optB86b-vdW predicts that PbO [#146] has a volume of 20.0 Å³/atom. Measurements on PbO (P4/nmm) find a volume of 19.84 Å³/atom (diffraction).
r2SCAN+U gives MnGeO3 [R3c] a density of 5.89 g/cm³ and an energy above competing phases of 90 meV/atom. As measured, MnGeO3 (orthopyroxene, Pbca) has a density of 4.777 g/cm³ (calculated from lattice constants, X-ray diffraction).
DFT-PBE gives Nowotny–Juza ZnLiN a formation energy of -0.26 eV/atom. Experiment gives it a formation enthalpy of -0.475 eV/atom (powder, high-temperature oxide melt drop solution calorimetry).
r2SCAN+rVV10 predicts that HfFeCl$_6$ [#148] has a volume of 22.8 Å³/atom. As measured, HfFeCl6 (P-31c) has a volume of 25.10 Å³/atom (diffraction).